First-principles data

According to the study of a defect (r2SCAN+rVV10, against HSE06's band edges), hydrogen at an interstitial site in Cu₂HgSiTe₂Se₂ (#5) has a formation energy of the defect with the Fermi level at mid-gap, under growth conditions that favour it of 1.71 eV. According to HSE, cristobalite-type BAsO₄ has a computed energy band gap of 6.96 eV. According to HSE06+D3, RhW₇S₁₆ (#1) has a volume per atom of 17.0 Å³/atom. At the HSE level, LiMgBO₃ (#15) shows a computed energy band gap of 6.79 eV. At the r²SCAN level, YCuSi₂ (#63) shows a formation energy from the elements of -0.62 eV atom⁻¹. According to HSE, ScInO₃ (#148) has a computed minimum direct band gap of 5.09 eV and a computed band gap with SOC of 4.88 eV. Measurements on Ba2In2O5 (Ima2) find an optical gap of 2.94 eV (at an unstated temperature, by diffuse reflectance spectroscopy, on a polycrystal). According to HSE, Ba₂In₂O₅ (#14) has a computed minimum direct band gap of 3.50 eV and a computed band gap with SOC of 3.39 eV. At the r²SCAN level, a CoIn₈(112̄0) slab (#189) shows a surface energy of 0.58 J m-2. According to r²SCAN, Th2Cu2In (Cmmm) has a B_0 of 85 GPa. At the BEEF-vdW level, La₃Ni₂Cu₃ (#63) shows a net magnetization of 0.00 μB/atom. According to HSE06 with spin-orbit coupling where it matters, HfSnO₄ (#13) (carriers: electrons) has an electron effective mass m* of 0.48 m₀. According to r²SCAN, a Fe₄Ir(1 2 0) slab (#87) has a WF of 3.91 eV. Measurements on BaZrO3 (cubic perovskite, Pm-3m) find a density of 6.23 g/cm³ (theoretical density). At the r²SCAN level, BaZrO3 (R-3) shows a density ρ of 5.60 g/cc, a formation energy ΔE_cp relative to the most competing phases of 126 meV per atom and an atomisation energy per atom of 6.72 eV atom⁻¹. According to r2SCAN+rVV10, Sc₄SbS₃ (#194) has a B_0 of 98 GPa. According to r²SCAN, Zr3Cu4Si2 (P-62m) has an elongation ratio of the Wulff shape of 1.08, a flatness of the minimum-surface-energy crystal shape of 1, a fraction of the Wulff shape covered by the predominant {hkl} family of 47 %, a weighted surface energy of the Wulff shape of 2.02 J m-2, a formation energy of a 5 nm nanoparticle of -0.320 eV atom⁻¹ and a sphericity (Wulff construction) of 0.96. At the r²SCAN level, hydrogen at an interstitial site in LaYPd₄ (#63) shows a binding energy (BE) of one additional H atom of 0.32 eV, a volume change on inserting one H atom of 5.3 Å^3 and a ΔM_tot of the cell on adding one H atom of 0.00 μ_B. At the r2SCAN+rVV10 level, a neutral missing bismuth atom in CdBiSb (#1) shows a change in net magnetic moment per vacancy of 0.00 μ_B. At the r²SCAN level, a neutral missing oxygen atom in Ca₄Ir₆O₁₉ (#197) shows a change in net magnetic moment per vacancy of 0.59 μ_B. At the r²SCAN level, LuBiS₃ (#62) shows a density ρ of 6.89 g/cc, a formation energy ΔE_cp relative to the most competing phases of 83 meV per atom and an atomisation energy per atom of 4.39 eV atom⁻¹. According to r2SCAN+rVV10, a neutral missing nitrogen atom in Ca₂LaSnN (#123) (N-rich) has a ΔE_f of 3.68 eV. At the HSE level, double perovskite Ba₂ScNbO₆ (#225) shows a computed energy band gap of 4.23 eV. At the r²SCAN level, a Ni₅Si(1 5 1) slab (#65) shows a WF of 4.81 eV. At the r2SCAN+rVV10 level, Na2TeO4 (Pbcn) shows a computed energy band gap of 2.82 eV. At the r²SCAN level, Ba₃SrSn₂O₆ (#164) shows a volume per atom of 20.1 Å³/atom. According to r2SCAN+rVV10, BiHgO2Cl (P21/m) has a volume per atom of 19.3 Å³/atom. At the r2SCAN+rVV10 level, Zr₅CuSb₃ (#193) shows a density ρ of 7.94 g/cc, a formation energy ΔE_cp relative to the most competing phases of -63 meV per atom, an atomisation energy per atom of 5.52 eV atom⁻¹ and a DOS at the Fermi level of 0.45 per eV per atom. At the r²SCAN level, MoNi5 (P-62m) shows a shear modulus of 79 GPa and a Young's modulus of 213 GPa. According to r²SCAN, Ag₂P₃O₉ (#193) has a volume per atom of 13.2 Å³/atom. At the r²SCAN level, CoTe7S7O29(SO3) (P1) shows a computed energy band gap of 0.54 eV. According to r2SCAN, from the Fermi surface, LiHf2Al3 (R-3m) has a mean plasma frequency of 2.93 eV. According to r²SCAN, a Ba₃Cu₄Sb₄(8 0 1̄) slab (#12) has a surface energy of 0.52 J m-2. At the DD-RSH-CAM, as a correction to r2SCAN level, the (101) surface of Ag4Bi2O5 (Pnna) shows a DD-RSH-CAM electron affinity of 2.56 eV and an E_vac − E_VBM (DD-RSH-CAM, lowest-energy surface) of 6.17 eV.